Computed values

compound & space group & case & functional & remark & result & measured \\
\hline
Cu1 Ge1 S1 Te1 & R3m, rhombohedral & - & PET-OMat-S (machine-learned potential) & - & heat of formation -0.04 eV/atom & - \\
AgBiCr2O8 & I-4 & - & SCAN & - & calculated bandgap energy 1.43 eV & - \\
Bi4 Cd1 Ga4 Ni1 & C222, orthorhombic & at a pressure of 1.5 GPa & DFT-PBEsol & - & calculated bandgap energy 0.00 eV & - \\
Au1 Li1 Sb1 & P4/nmm, tetragonal & biaxially strained by -1% in the (100) plane & MACE-MPA-0 (machine-learned potential) & - & average volume per atom 22.8 A^3/atom & - \\
In3GaN3As & Pm & - & DFT (LDA) & - & N(E) within ~0.2 eV of E$_{F}$ 0.117 states/eV per atom & - \\
β-SiC & - & - & Vashishta (force field) & - & average volume per atom 10.3 A^3/atom & volume 10.35 Å³/atom (diffraction) \\
double perovskite Ba₂CoMoO₆ & - & +1% biaxial strain parallel to (001) & SevenNet-l3i5 (machine-learned potential) & - & average volume per atom 13.9 A^3/atom & unstrained Ba2CoMoO6 (Fm-3m): volume 13.22 Å³/atom (diffraction) \\
ordered Sn$_{0.5}$Si$_{0.5}$O$_{2}$ & Cmmm, orthorhombic & [100], [001] shear strain component = +1.8% & r2SCAN+D3(BJ) & doubtful: it includes the strain energy of another functional's geometry & E$_{strained}$ − E$_{unstrained}$ 2.010 meV per atom & - \\
O2 Sc2 Te1 & I4/mmm, tetragonal & under uniaxial strain of +2% in the [001] direction & DFT-PBEsol & - & average volume per atom 16.1 A^3/atom & - \\
Na1 Nb1 O3 & R3m, rhombohedral & biaxially strained by +0.75% in the (0001) plane & hybrid DFT (HSE06) & - & calculated minimum direct band gap 4.879 eV & unstrained Na1 Nb1 O3 (Pbcm): smallest direct gap 4.45 eV (295 K, spectroscopic ellipsometry) \\
Cd2 Co3 Cu3 N2 & P$\bar{4}$m2, tetragonal & biaxially strained by +2.4% in the (001) plane & DFT (r2SCAN) & - & N(E) within ~0.2 eV of E$_{F}$ 0.404 states/eV per atom; spin polarization near E$_{F}$ -53.67 %; maximum atom-resolved spin moment 1.223 Bohr magnetons & - \\
Fe5 Pd4 Pt1 & P4/mmm, tetragonal & - & EAM (force field) & - & lowest optical-branch frequency at the BZ center (negative for an imaginary mode) 46.20 cm^-1 & - \\
Ca2 O4 Ru1 & Cmce, orthorhombic & - & DFT (r2SCAN) & - & longest O bond length in the first coordination shell 2.276 Å & - \\
C1 O4 Si1 & C222$_{1}$, orthorhombic & - & DFT (r2SCAN) & - & bulk modulus 62 GPa & - \\
hexagonal Mg$_{2}$Ni & P6$_{2}$22, hexagonal & biaxially strained by -0.5% in the (11$\bar{2}$0) plane & DFT-PBEsol & - & N(E) within ~0.4 eV of E$_{F}$ 0.487 states/eV per atom; E$_{strained}$ − E$_{unstrained}$ 0.389 meV per atom; average of the two in-plane principal stresses (tension taken as positive) -0.740 GPa & - \\
Ba2TiZrO6 & P4/mmm & +1% uniaxial strain along [100] & LAK & - & electron effective mass 0.70 m₀ & - \\
Ba1 Hf2 O6 Pb1 & P4/mmm, tetragonal & biaxially strained by -2.4% in the (001) plane & HSE06@PBE & - & calculated minimum direct band gap 4.762 eV & - \\
WC-type NbN & P$\bar{6}$m2, hexagonal & - & rev-vdW-DF2 & - & average volume per atom 11.0 A^3/atom & volume 10.44 Å³/atom (diffraction) \\
Cd5 Hg2 S7 & R3m, rhombohedral & - & Stillinger-Weber (force field) & - & lowest optical-branch frequency at the BZ center (negative for an imaginary mode) 32.12 cm^-1 & - \\
purple plague (AuAl2) & Fm-3m & - & PET-OMAD-S (machine-learned potential) & - & average volume per atom 18.0 A^3/atom & volume 18.00 Å³/atom (diffraction) \\
Al2 As4 B1 In1 & Pm, monoclinic & under uniaxial strain of -1.6% in the [100] direction & DFT (LDA) & - & average volume per atom 20.8 A^3/atom & - \\
Al1 Cl3 & C2/m, monoclinic & at a pressure of 4 GPa & DFT (r2SCAN) & - & electron effective mass 0.73 m₀ & - \\
Zr2Rh4AlSb & R-3m & +2% biaxial strain in the (0001) plane & DFT (r2SCAN) & - & lattice parameter a 4.575 Å; c 22.25 Å; volumetric mass density 9.176 g/cm3; avg. NN distance r$_{NN}$ 2.620 Å; minimum first-shell distance around Sb 2.886 Å; longest Sb bond length in the first coordination shell 3.242 Å & - \\
Ag9InGaBi & P3m1 & - & AM05 & - & heat of formation 0.02 eV/atom & - \\
wurtzite CdS & P63mc & - & DFT-PBEsol & - & elastic constant C$_{33}$ 96.08 GPa; elastic constant C$_{44}$ 15.21 GPa; Poisson's ratio ν$_{H}$ in the Hill approximation 0.371; longitudinal wave velocity of the polycrystalline aggregate 4.187 km s⁻¹; transverse elastic wave velocity in the polycrystal 1.898 km s⁻¹; Θ$_{D}$ (elastic) 219.0 K & C33 93.8 GPa, C44 15 GPa, Poisson's ratio 0.38 (hexagonal, 293 K, polycrystal average from single-crystal data), longitudinal speed of sound 4.24 km/s (wurtzite), transverse speed of sound 1800 m/s (hexagonal, point group 6mm, single crystal, shear mode), Debye temperature 219 K (wurtzite, 0 K) \\
B2 Ga1 N2 P1 & P3m1, trigonal & at a pressure of 8 GPa & GLLB-SC & - & directionally averaged hole effective mass (harmonic mean) 0.374 m₀ & - \\
Mg14 Na1 Nb1 & P$\bar{6}$m2, hexagonal & biaxially strained by +3% in the (11$\bar{2}$0) plane & DFT (r2SCAN) & - & N(E) within ~0.4 eV of E$_{F}$ 0.517 states/eV per atom & - \\
Hf2 Ni1 Ru1 & P4/mmm, tetragonal & biaxially strained by -1% in the (001) plane & PET-OMAD-S (machine-learned potential) & - & average volume per atom 16.0 A^3/atom & - \\
As3 B2 Sb1 & P$\bar{6}$m2, hexagonal & biaxially strained by -2% in the (0001) plane & PBE+D3(BJ) & - & lattice parameter a 3.373 Å; c 24.11 Å; volumetric mass density 5.148 g/cm3; relative change in the (0001) interplanar spacing -0.807 % & - \\
C1 Ge2 O2 & - & sheet, in-plane strain: -1.5%, biaxial & PBE+D3(BJ) & - & E$_{strained}$ − E$_{unstrained}$ 5.223 meV per atom; mean in-plane 2D stress (positive = tensile) -2.882 N/m & - \\
Sn3 Sr1 Te4 & Pm$\bar{3}$m, cubic & - & rSCAN & - & directionally averaged hole effective mass (harmonic mean) 0.051 m₀ & - \\
In2 S1 & Pn$\bar{3}$m, cubic & - & DFT-PBEsol & - & heat of formation 0.47 eV/atom & - \\